| Compound | Space group | System | Method | Remark | Result | experiment |
|---|---|---|---|---|---|---|
| La2ScAlO6 | R-3 | - | PBEsol | - | a 5.556 angstrom; unit-cell parameter c 13.36 angstrom | - |
| MgSiO3 (magnesium metasilicate) | C2/m | (1 0 0) slab, 6.3-Å-thick slab | SevenNet-0 (machine-learned potential) | - | E_surf 0.12 J/m2 | - |
| tetragonal zirconium oxide (1 0 0) | - | 8.9-Å-thick slab | HSE06@PBE | - | calculated band gap 4.91 eV | bulk ZrO2 (tetragonal, P42/nmc): band gap 5.8 eV |
| TaVP2 | Imm2 | - | PBE | - | minimum optical phonon frequency ω_min at the Γ point (imaginary modes negative) 174.0 cm^-1 | - |
| SnPtTeSSe2 | - | neutral Se-on-Pt antisite defect in a sheet, 36-atom supercell, referenced to the pure elements | r2SCAN | doubtful: it includes the strain energy of another functional's geometry | defect formation energy 2.07 eV | - |
| PtNiSi2 | Pmn21 | - | r2SCAN | - | DOS near E_F (about ±0.2 eV) 0.270 states/eV per atom | - |
| AuInTe2 | P3m1 | - | LDA | doubtful | average Fermi velocity 3.256 10⁵ m/s | - |
| MgZn5Se6 | Pmm2 | neutral Zn vacancy (site 1 of 3), 24-atom cell | r2SCAN | doubtful: the moment doesn't fit the electron count, so bands are partly filled on this k-mesh | calculated largest E_g near the Fermi energy 1.730 eV; calculated E_LUMO − E_HOMO 0.000 eV | - |
| CsAlBr4 (cesium aluminum bromide) | Pnma | (0 0 1) slab, 15.4-Å-thick slab | PBE | - | E_vac − E_CBM 2.87 eV | - |
| Ge5Si | Cm | neutral Si vacancy, 30-atom cell | LDA | - | calculated E_LUMO − E_HOMO 0.000 eV | - |
| LiAgTa2O6 | R3 | neutral Ta vacancy (site 2 of 2), 40-atom cell, from the pure elements | PBE | doubtful: it includes the strain energy of another functional's geometry | defect formation energy 13.56 eV | - |
| Mo4SeTe7 | P3m1 | I on the Te site (site 3 of 7), 1 in every 21 substituted | HSE06 | doubtful: the moment doesn't fit the electron count, so bands are partly filled on this k-mesh | calculated largest E_g near the Fermi energy 0.528 eV; calculated E_LUMO − E_HOMO 0.000 eV; net magnetic moment of the simulation cell (spin only) 0.508 μB; largest single-site spin moment (m_max) 0.098 μB | - |
| WSnS2Te2 (1 1 0) | Imm2 | 5.4-Å-thick slab | PBEsol | - | ionization potential (IP) 5.25 eV | - |
| InSe | - | sheet | PBEsol | - | E_vac − E_CBM 4.36 eV | - |
| GeBi2Te4 | R3m | - | PET-OMat-S (machine-learned potential) | doubtful: it includes the strain energy of another functional's geometry | formation energy per atom -0.17 eV/atom | GeBi2Te4 (R-3m): formation enthalpy -149.8 kJ/mol (298 K, EMF) |
| Ba2SrTi3O9 | Pmm2 | neutral vacancy on the O sublattice (site 1 of 6), 30-atom supercell, referenced to the pure elements | r2SCAN | doubtful: it includes the strain energy of another functional's geometry | defect formation energy 5.92 eV | - |
| CrGe2SeS2 | Immm | - | r2SCAN | - | formation energy per atom -0.33 eV/atom | - |
| Rb3Cr2Cl9 | P63/mmc | Re on the Cr site, 1 in every 4 substituted | PBEsol | - | ΔE_sub 3.01 eV | - |
| Mo4SSe7 | P3m1 | neutral vacancy on the Mo sublattice (site 2 of 4), 36-atom supercell, referenced to the pure elements | r2SCAN+D3(BJ) | - | defect formation energy 5.74 eV | - |
| Hf6C5 (1 1 0) | C2/m | 9.4-Å-thick slab | PBE | - | workfunction 2.91 eV | - |
| rutile germanium oxide (1 0 0) | P42/mnm | 4.5-Å-thick slab | HSE06@PBE | - | calculated minimum vertical band gap 4.230 eV | bulk GeO2 (rutile, P42/mnm): band gap 4.68 eV (10 K, optical absorption) |
| Pb2TiSnO6 | Amm2 | (010) surface, 8.0 Å film | PBE | - | ionization potential (IP) 5.34 eV | - |
| Ga2Al2SnO8 | C2/m | neutral vacancy on the Ga sublattice, 39-atom supercell, referenced to the pure elements | MACE-MPA-0 (machine-learned potential) | - | defect formation energy 9.89 eV | - |
| HfZrTiGeO8 | I-4 | - | PBEsol | - | electron effective mass m* 2.36 m0 | - |
| Nb3B2 | P4/mbm | W on the Nb site (6-fold site), 1 in every 18 substituted | r2SCAN | - | a 6.192 angstrom; unit-cell parameter c 3.286 angstrom; average distance from the dopant site to its 6 nearest neighbors 2.442 angstrom; per-atom volume change ΔV/V_0 -0.576 % | - |
| hexagonal tantalum heminitride | P-31m | - | PET-OMAD-S (machine-learned potential) | - | formation energy per atom -1.08 eV/atom | formation enthalpy -270.7 kJ/mol (298.15 K, combustion bomb calorimetry) |
| Ge2TeSe | Pmc21 | 2D slab, layer number N = 1 | rev-vdW-DF2 | - | average nearest-neighbor distance 2.625 angstrom; vertical distance between the top and bottom atoms 2.819 angstrom; a 4.086 angstrom; cell length b 4.352 angstrom | - |
| NbSn2S6 | P-3m1 | In substituting for Sn, 12.5% In | PBE+D3(BJ) | - | a 3.558 angstrom; unit-cell parameter c 17.19 angstrom; average distance from the dopant site to its 6 nearest neighbors 2.584 angstrom; per-atom volume change ΔV/V_0 -0.534 % | - |
| InGaSb2 | P3m1 | - | HSE06 | - | calculated E_LUMO − E_HOMO 0.180 eV | - |
| cubic palladium diselenide | - | neutral vacancy on the Pd sublattice, supercell size: 24 atoms, chemical potential limit: Pd-rich | WC | doubtful: it includes the strain energy of another functional's geometry | defect formation energy 0.99 eV | - |
| Li4Cl3Br | R-3m | neutral Cl-on-Br antisite defect, 32-atom supercell, referenced to the pure elements | PBE | - | defect formation energy -0.50 eV | - |
| IrTe2 (iridium ditelluride) | - | film, in (100) orientation,, thickness of about 10 Å, with substitution of the outermost Te by Se | PBE | - | DOS near E_F (about ±0.2 eV) 0.683 states/eV per atom | - |